{"formula": "GaAl2AsBi2", "sg": "P3m1", "xc": "PBEsol", "remark": "doubtful", "c-axis lattice thermal conductivity at 300 K [W/m-K]": 3.316}
{"formula": "α-quartz germanium(IV) oxide", "sg": "P3_121", "case": "-1.5% (0001) biaxial strain", "experiment": "unstrained GeO2 (P42/mnm): electronic permittivity 4.1 (in the basal plane); unstrained GeO2 (hexagonal, P3121): size of the birefringence 0.04; unstrained GeO2 (quartz, P3121): refractive index 1.735", "xc": "r2SCAN+D3(BJ)", "lowest zone-center optical phonon frequency (negative if imaginary) [cm-1]": 130.4, "mean clamped-ion dielectric constant": 3.023, "static refractive index n(0) averaged over directions": 1.739, "linear birefringence (e-ray index minus o-ray index)": 0.038}
{"formula": "ZnIn2Se4", "sg": "P-42m", "experiment": "ZnIn2Se4 (I-4): volume 26.60 Å³/atom (diffraction)", "xc": "HSE06", "V/N [Å^3/atom]": 27.6}
{"formula": "BaCuAgGeS3Se", "sg": "P1", "xc": "HSE06", "calculated lowest direct band-gap energy E_dir [eV]": 2.012}
{"formula": "NbMnRuIr", "sg": "F-43m", "case": "+1% biaxial strain in the (111) plane", "xc": "LAK", "net magnetization [μB/atom]": 1.23}
{"formula": "Sc3AlSi2", "sg": "Immm", "xc": "PBEsol", "compression modulus [GPa]": 98}
{"formula": "BaMg2O3", "sg": "Immm", "xc": "WC", "calculated lowest direct band-gap energy E_dir [eV]": 3.162}
{"formula": "VMoPtNi", "sg": "Pmmm", "xc": "LDA", "DOS within ~0.2 eV of EF [states/eV per atom]": 0.885, "avg. Fermi velocity vF [10⁵ m/s]": 3.336}
{"formula": "LaRhGa3", "sg": "I4mm", "xc": "PET-OMAD-S (machine-learned potential)", "arithmetic mean of the Voigt and Reuss shear moduli [GPa]": 21.67, "Hill-averaged Young's modulus [GPa]": 60.04, "c11 [GPa]": 109.1, "c12 [GPa]": 70.79, "c13 [GPa]": 72.52, "c33 [GPa]": 143.5}
{"formula": "Cs2CaCdSb2", "sg": "P-4m2", "xc": "N12", "remark": "without LO-TO splitting", "highest-frequency Γ mode without LO–TO splitting [cm-1]": 191}
{"formula": "HfZr2GeO8", "sg": "Cmm2", "xc": "mBJ", "calculated lowest direct band-gap energy E_dir [eV]": 3.984}
{"formula": "aluminium trichloride", "sg": "R-3", "case": "at p = 4.5 GPa", "xc": "vdW-DF2", "lowest zone-center optical phonon frequency (negative if imaginary) [cm-1]": 130.7}
{"formula": "VNiSi", "sg": "Imma", "xc": "r2SCAN", "DOS within ~0.2 eV of EF [states/eV per atom]": 0.748, "direction-averaged ωp [eV]": 3.299, "⟨ρλ⟩ (orientational average) [10⁻¹⁶ Ω m²]": 12.83}
{"formula": "trirutile magnesium ditantalate", "case": "under uniaxial strain of -1.6% in the [110] direction", "xc": "MACE-MPA-0+D3(BJ) (machine-learned potential)", "lowest zone-center optical phonon frequency (negative if imaginary) [cm-1]": 32.34}
{"formula": "WC-type NbN", "sg": "P-6m2", "experiment": "a = 2.95 Å (WC type, Nb-rich limit of homogeneity range); NbN (phase not stated): density 8470 kg/m³, or 8.47 g/cm³", "xc": "PBEsol", "a-axis lattice constant [Å]": 2.935, "cell length c [Å]": 2.857, "density [g cm⁻³]": 8.331, "average distance from each atom to its closest neighbor [Å]": 2.216, "shortest Nb nearest-neighbour distance [Å]": 2.216, "longest Nb bond length in the first coordination shell [Å]": 2.216}
{"formula": "ordered ZnSe0.2Te0.8", "sg": "Imm2", "xc": "PBEsol", "CBM effective mass [m₀]": 0.08}
{"formula": "W3SSe5", "sg": "P3m1", "xc": "rVV10", "lowest zone-center optical phonon frequency (negative if imaginary) [cm-1]": 14.29}
{"formula": "Tl3VSeS3", "sg": "R3m", "xc": "PET-OMat-S (machine-learned potential)", "V/N [Å^3/atom]": 29.1}
{"formula": "InGaAlAs3", "sg": "Cm", "xc": "PBEsol", "lowest zone-center optical phonon frequency (negative if imaginary) [cm-1]": 60.48, "directionally averaged lattice thermal conductivity κL at 300 K [W/m-K]": 17.78, "average κL at 300 K (isotopically pure) [W/m-K]": 17.86}
{"formula": "K3In2Br5", "sg": "I4/mmm", "case": "[110], [001] shear strain component = +3.38%", "xc": "LDA", "calculated lowest direct band-gap energy E_dir [eV]": 1.253}
{"formula": "Bi2S2Se", "sg": "R-3m", "xc": "PET-MAD-S 1.6+D3(BJ) (machine-learned potential)", "V/N [Å^3/atom]": 26.9}
{"formula": "Na2LuScSeS3", "sg": "Pm", "xc": "r2SCAN", "lowest zone-center optical phonon frequency (negative if imaginary) [cm-1]": 86.12, "mean clamped-ion dielectric constant": 5.354, "static refractive index n(0) averaged over directions": 2.314}
{"formula": "HfZn3Ga3", "sg": "R-3m", "case": "with the lattice vectors of VZn3Ga3", "xc": "r2SCAN+SOC", "calculated band-gap energy [eV]": 0.00}
{"formula": "LiAgRuH6", "sg": "P-6m2", "xc": "r2SCAN", "remark": "doubtful", "cell length c [Å]": 4.846}